DFT results

The (100) surface plane of BaZn₃Ga in I4mm (6.7-Å-thick slab) was studied in r²SCAN+D3(BJ)-ATM+SOC, where its calculated band gap equals 0.00 eV.

Within WC, the (110) surface plane of Sc₂W₂C₃ in C2/m (9.1-Å-thick slab) is found to have a density of states within about 0.2 eV of the Fermi level of 0.589 states/eV per atom.

Within PBEsol, the (110) surface plane of Fe₃Co₂Pd in P4/mmm (3.8-Å-thick slab) is found to have a mean distance to the nearest neighbour of 2.363 Å, a distance between the film's outermost nuclei of 1.935 Å and a shortest distance between two atoms of 2.300 Å.

Within LDA, a (100)-cut slab of CaPdBi (ca. 11 Å thick, in the ordered crystal's own setting, outermost Bi sites occupied by In) is found to have a calculated band gap of 0.00 eV.

The (0001) surface plane of Pd₃Ag in P6₃/mmc (6.9-Å-thick slab) was studied in r2SCAN, where its density of states within about 0.2 eV of the Fermi level equals 1.380 states/eV per atom.

When Fe2AlB2 (Cmmm) is measured, the ordered moment is 1.4 μB (orthorhombic AlFe2B2 type, for Fe, neutron powder diffraction). Fe2AlB2 in Cmmm was studied in r2SCAN, where its density of states within about 0.4 eV of the Fermi level equals 0.217 states/eV per atom, its spin polarisation near the Fermi level equals 10.93 % and its largest spin moment on one atom equals 1.570 μB.

HgZn₂O₃ in Fdd2 was studied in optPBE-vdW, where its calculated widest gap near the Fermi level equals 0.388 eV and its calculated gap between filled and empty levels equals 0.018 eV.

A neutral missing Ru atom (14-fold site) in Ta₅Ru₆Cu in Immm (simulation box of 24 atoms) was studied in HSE06, where its density of states within about 0.4 eV of the Fermi level equals 0.235 states/eV per atom.

BaPt2Zn2 in I4/mmm was studied in r2SCAN, where its density of states within about 0.2 eV of the Fermi level equals 0.347 states/eV per atom.

Within BEEF-vdW, the (110) surface plane of Sc₂NO in C2/c (9.5-Å-thick slab) is found to have a work function of 3.53 eV.

An Y-on-Ag substitution in AgAlTe₂ in I-42d (site fraction 1/10) was studied in r2SCAN (remark: doubtful), where its net spin moment of the cell equals 1.75 μB and its largest spin moment on one atom equals 0.463 μB.

Within r2SCAN, the (010) surface plane of ScTi₂Sb in Cmcm (9.8-Å-thick slab) is found to have a mean distance to the nearest neighbour of 2.864 Å, a distance between the film's outermost nuclei of 7.025 Å and a shortest distance between two atoms of 2.846 Å.